First-principles data

1. rhombohedral rubidium germanium triiodide (R3m, rhombohedral), biaxially strained by +1.5% in the (10-10) plane: PET-MAD-S 1.6 (machine-learned potential) energy relative to the unstrained cell 0.924 meV/atom, mean in-plane stress, positive in tension 0.228 GPa
2. BCoNi (Fmmm, orthorhombic), biaxially strained by -2.4% in the (100) plane: PBEsol lattice constant a 4.244 Å, lattice constant b 6.768 Å, lattice constant c 6.819 Å, density 8.710 g/cm³, mean distance to the nearest neighbour 2.077 Å, shortest distance from Ni to its first shell of neighbours 2.081 Å
3. Hf3N6NbTi2 (C2/m, monoclinic): optB88-vdW volume 10.8 Å³/atom
4. MoSSe3Ta (P3m1, trigonal), biaxially strained by -1% in the (0001) plane: r2SCAN+rVV10 density of states within about 0.2 eV of the Fermi level 0.421 states/eV per atom
5. L10 platinum manganese, biaxially strained by +3% in the (001) plane: rSCAN (remark: doubtful: the run may have ended in a false, metastable or unconverged electronic or spin state) density of states within about 0.4 eV of the Fermi level 0.330 states/eV per atom, largest spin moment on one atom 3.851 μB; vs observed: unstrained MnPt (P4/mmm): ordered moment 4.3 μB (powder, for Mn, 295 K, neutron diffraction)
6. YFO (R-3c, rhombohedral): PBE net magnetic moment 0.43 μB/atom
7. Bi4FeMn3O12 (R3, rhombohedral): PBE+U largest spin moment on one atom 4.230 μB
8. ScCd3 (Fm-3m), at 3 GPa: r²SCAN density of states within about 0.2 eV of the Fermi level 0.351 states/eV per atom, mean Fermi velocity 7.340 10⁵ m/s
9. carborundum (R3m, rhombohedral), at p = 6 GPa: PET-MAD-S 1.6 (machine-learned potential) volume 10.2 Å³/atom; vs observed: SiC (P3m1) at ambient pressure: volume 10.35 Å³/atom (diffraction)
10. CGe2 (P3m1, trigonal): revPBE volume 15.9 Å³/atom
11. TaMo3S8 (Imm2): vdW-DF (remark: doubtful) density of states within about 0.4 eV of the Fermi level 0.241 states/eV per atom
12. Al5As2P3 (R3m, rhombohedral), uniaxial [0001] strain of +1%: GFN1-xTB (tight binding) energy relative to the unstrained cell 0.761 meV/atom, uniaxial stress, positive in tension 1.128 GPa